Simulation summary

We ran HSEsol on Ga₅PAs₂Sb₂ (I4̄m2) and found that its calculated smallest direct gap is 0.744 eV and its hole mass (harmonic mean over directions) is 0.115 m_e.

We ran r2SCAN+rVV10 on C₁₀H₁₂N₂O₈S₂ (P1̄) (at 1 GPa) and found that its volume is 9.5 Å³ per atom. In experiments on C10H12N2O8S2 (P-1) at ambient pressure, the volume is 10.53 Å³/atom (diffraction).

When FeTaAs (P6̄2m) is calculated with PET-OMat-S (machine-learned potential), the formation energy is -0.31 eV per atom.

When MnPtCo₂ (Pmmm) is calculated with PBEsol+DMFT, the largest lasting moment of a d shell in the paramagnet is 2.248 μB and the largest instantaneous moment of a d shell is 2.890 μB.

We ran r2SCANh on paraelectric lithium niobate (R3̄c) and found that its calculated band gap is 3.79 eV. Measurements on LiNbO3 (trigonal, R3c) find a band gap of 4.0 eV.

We ran HSEsol on Ti2Mo5Co (Pmmm) (+1% uniaxial strain along [100]) and found that its calculated band gap is 0.00 eV.

We ran r²SCAN on Ga₂Pd₄CdMg (P4/mmm) and found that its density is 9.514 g/cm³, its mean distance to the nearest neighbour is 2.696 Å, its lattice constant a is 4.370 Å, its lattice constant c is 6.416 Å and its mean distance from the Pd site to its 12 nearest neighbours is 2.837 Å.

We ran r²SCAN on ZnCu₃Ca₄ (Pmm2) and found that its volume is 24.4 Å³ per atom.